1. TiWNiAl in F-43m: PET-OMat-S (machine-learned potential) polycrystalline longitudinal sound velocity 4.875 km s⁻¹, shear sound speed (polycrystalline) 2.155 km s⁻¹, Debye temperature (elastic) 297.3 K
2. NbLi2SbO6 in R-3, no. 148, on the lattice of Li2NbBiO6: r²SCANh calculated Eg (direct) 4.357 eV
3. SnPdMgLi in F-43m, no. 216: DFT-PBEsol density of states within about 0.2 eV of the Fermi energy 0.268 states/eV per atom, average Fermi velocity 9.809 10⁵ m/s, directionally averaged bare plasma frequency 6.447 eV, orientationally averaged ρλ figure of merit 11.90 10⁻¹⁶ Ω m²
4. AlBa3O in Pm-3m, no. 221: vdW-DF-C09 density of states within about 0.2 eV of the Fermi energy 0.924 states/eV per atom
5. AlInO3 in R32, no. 155: DFT-r2SCAN enthalpy of formation -2.48 eV per atom
6. Al2W2S5O3 in P1, no. 1: PET-OMAD-S (machine-learned potential) V/N 15.5 Å³ per atom
7. IrCoV2La in Cmcm, no. 63: BLYP (remark: doubtful: it includes the strain energy of another functional's geometry) enthalpy of formation -0.42 eV per atom
8. MnSr2O2Cl2 in I4/mmm, no. 139, +1.6% uniaxial strain along [001]: PBEsol+SOC calculated band-gap energy 0.00 eV
9. NbSrNO2 in P4mm, no. 99, +1.5% shear strain between [100] and [001]: DFT-r2SCAN (remark: without LO-TO splitting) highest-frequency Γ mode without LO–TO splitting 834 1/cm
10. La3AuN3 in P4/mmm: DFT-PBEsol bulk elastic modulus 130 GPa
11. AlGaZn3Se6 in R3m, no. 160: DFT-PBEsol V/N 22.3 Å³ per atom
12. zinc blende Si0.5Ge0.5 in F-43m, no. 216, +2.4% biaxial strain in the (110) plane, other dimensions held: PET-MAD-S 1.6 (machine-learned potential) (remark: without LO-TO splitting) highest-frequency Γ mode without LO–TO splitting 396 1/cm; vs lab value: Si0.5Ge0.5 (diamond-type random alloy, Fd-3m): highest zone-centre phonon 490 cm⁻¹ (film, 300 K, Raman scattering)
13. Rb2SICl3Br2 in Fmm2, no. 42: DFT-PBEsol (remark: without LO-TO splitting) highest-frequency Γ mode without LO–TO splitting 325 1/cm
14. Bi3SbS4Te2 in Cm, no. 8: r²SCAN+D3(BJ) enthalpy of formation -0.39 eV per atom
15. GaAl3N3P in Amm2: HSE12s V/N 12.6 Å³ per atom
16. AlIn2BAs4 in Amm2, no. 38: DFT-HSE06 enthalpy of formation -0.14 eV per atom